{"formula": "hexagonal ordered Sr2Li2As0.5P0.5Bi", "sg": "#187", "xc": "PET-MAD-S 1.6 (machine-learned potential)", "mean atomic volume [Å³ per atom]": 26.2}
{"formula": "tetragonal Bi1 Ga1 Nb2 Rh2", "sg": "#122", "xc": "r²SCAN+rVV10", "mean atomic volume [Å³ per atom]": 19.0}
{"formula": "C15 NbCo2", "sg": "#227", "xc": "r²SCAN", "mean atomic volume [Å³ per atom]": 12.4, "observed": "volume 12.95 Å³/atom (diffraction)"}
{"formula": "C2I4", "sg": "P21/c", "case": "at 2 GPa", "xc": "MACE-MPA-0+D3(BJ) (machine-learned potential)", "remark": "doubtful: it relaxed to a cell whose proportions differ from the given one's by over 8%", "mean atomic volume [Å³ per atom]": 27.3}
{"formula": "tetragonal F6 K2 La1 Na1", "sg": "#124", "xc": "MS1", "mean atomic volume [Å³ per atom]": 18.3}
{"formula": "orthorhombic Nb1 Sn2", "sg": "#70", "xc": "r²SCAN", "mean atomic volume [Å³ per atom]": 22.5, "observed": "volume 22.19 Å³/atom (diffraction)"}
{"formula": "Li4Cl2IBr", "sg": "I-4", "xc": "HSE", "mean atomic volume [Å³ per atom]": 24.4}
{"formula": "monoclinic CH3Cl", "sg": "#14", "xc": "r²SCAN+D3(BJ)", "mean atomic volume [Å³ per atom]": 12.0}